crystal  space group  case  measured  functional  remark  result
LaMoO3  Pnma  -  -  Boltzmann equation in r²SCAN+U  -  relative contribution of phonon coherences to the lattice thermal conductivity at 300 K (BTE, r2SCAN+U) 7.15 %; r2SCAN+U BTE mode-averaged phonon linewidth normalized by frequency at 300 K 2.20 %
MgRu2Si2  I4/mmm  -  -  DFT (r2SCAN)  -  shear elastic modulus 57 GPa; E-modulus 153 GPa
CuAu-ordered GaAlAs2  P-4m2  -  -  r²SCAN with independent particles and HSE06's gap, where absorption reaches 1 per μm  by direct transitions alone, 0.11 eV above the indirect gap  photon energy at which the absorption coefficient reaches 1 μm⁻¹ 1.96 eV
Sc2WC2  C2/c  -  -  DFT (r2SCAN)  -  cell volume per atom 14 Å³/atom
Li2CdI4  I-42m  (110)-oriented surface  -  r²SCAN+rVV10  -  E_surf 0.2 J/m^2
BaSn2Bi  Cm  -  -  r²SCAN, from the Fermi surface  -  average Drude plasma frequency 2.83 eV
inverse trirutile Cr2WO6  P42/mnm  -  -  r²SCAN+U  -  MFP above which phonons contribute half of κL at 300 K from the Boltzmann transport equation with r²SCAN+U 154.9 nm; four-phonon contribution to the total scattering rate of heat-carrying phonons at 300 K (BTE, r2SCAN+U) 3.0 %
ScTi4N6  Cmcm  -  -  DFT (r2SCAN)  -  shear elastic modulus 158 GPa; E-modulus 389 GPa
Sc2Rh3Au3  P4mm  spin-orbit: if heavy  -  Eliashberg theory (on r²SCAN's linear response, with PBEsol's spin-orbit correction)  -  isotropic Eliashberg Tc (r2SCAN, SOC-corrected where applicable) 0.2 K; anisotropic Eliashberg Tc with the r2SCAN functional (incl. SOC correction, if any) 0.3 K; electron-phonon coupling strength from r²SCAN with any correction for spin-orbit interaction 0.39; ω_log (r2SCAN, with any SOC correction) 15.3 meV; γ (r2SCAN, with SOC correction if any) 21.31 mJ/(mol K²); r2SCAN London penetration depth λL in the clean limit, including any SOC correction 64 nm
CaFe4Al8  I4/mmm  -  -  DFT (r2SCAN)  -  net magnetic moment μ 0.6 μB per atom
beta-Pt2Si  -  -  -  r²SCAN, with independent particles  -  imaginary part of the film's refractive index at 365 nm 2.29; n (film, λ = 365 nm) 2.40
Ti3Os2Zn  P-3m1  spin-orbit: if heavy  -  Ziman's formula (on r²SCAN's electron-phonon coupling, with PBEsol's spin-orbit correction)  -  temperature coefficient of the phonon-limited resistivity at 300 K 0.389 % per K
In2Se2S  I41md  -  -  DFT (r2SCAN)  -  largest eigenvalue of κ_lat (r2SCAN, phonon BTE, T = 300 K) 1.40 W/m·K
LiRhS2  P-3m1  -  -  DFT (r2SCAN)  -  bulk elastic modulus 76 GPa
PbCu2O2  C2/c  -  band gap = 1.7 eV (powder, optical measurement)  hybrid DFT (HSE06)  -  theoretical band-gap energy 1.6 eV
Ca3IrO6  R-3  -  -  DFT (r2SCAN)  -  highest magnetic moment on any atom 1.21 μ_B; net magnetization 0.00 T; energy of the lowest non-ferromagnetic order relative to the ferromagnetic state -23 meV per magnetic atom
Ca4MgSn3  I4/mcm  -  -  DFT (r2SCAN)  -  width of the hyperbolic energy window 0.07 eV; chroma C* 4; CIELAB lightness 76; CIELAB a* -3; yellowness (b*) 1; lowest plasma energy ħω_p over all polarisations 1.93 eV
Sr3ZnON2  P4/mmm  -  -  self-consistent phonons (a learned potential corrected by r²SCAN, on DFT's structure as the potential relaxed it when warm)  -  F_vib(600 K, SCPH, r2SCAN-corrected MLIP) -112.6 meV per atom; SCPH volume V at T = 600 K with an interatomic potential corrected to the r2SCAN level 18.85 Å³/atom; anharmonicity measure σ at 600 K from SCPH with an r2SCAN-corrected potential 0.385
Pt3Cu  Cmmm  -  -  DFT (r2SCAN)  -  bulk elastic modulus 248 GPa
Nb2Se  C2/m  -  -  G0W0@r²SCAN  -  G0W0 electron lifetime at 2 eV 7.1 fs; G₀W₀ IMFP for 2 eV electrons 1.7 nm; G₀W₀ IMFP for 5 eV electrons 0.6 nm; quasihole lifetime at 2 eV from one-shot GW 5.9 fs; inelastic scattering length of holes at 2 eV in the G0W0 approximation 0.9 nm
Bi8Te3  R-3m  -  -  rev-vdW-DF2  -  cell volume per atom 35 Å³/atom
Rb3CuO2  P41212  (102)-oriented surface  -  DFT (r2SCAN)  -  ionization potential 1.6 eV
NaGaH4  Cmcm  -  -  Boltzmann equation in r²SCAN  -  mean relative phonon linewidth at 300 K (r2SCAN) 23.6 %
CdGaSbTe  R3m  -  -  hybrid DFT (HSE06)  -  optical dielectric constant 11.06; frequency of the lowest Γ-point optical mode 38 cm⁻¹; max. Gamma-point phonon frequency (incl. LO/TO splitting) 219 cm⁻¹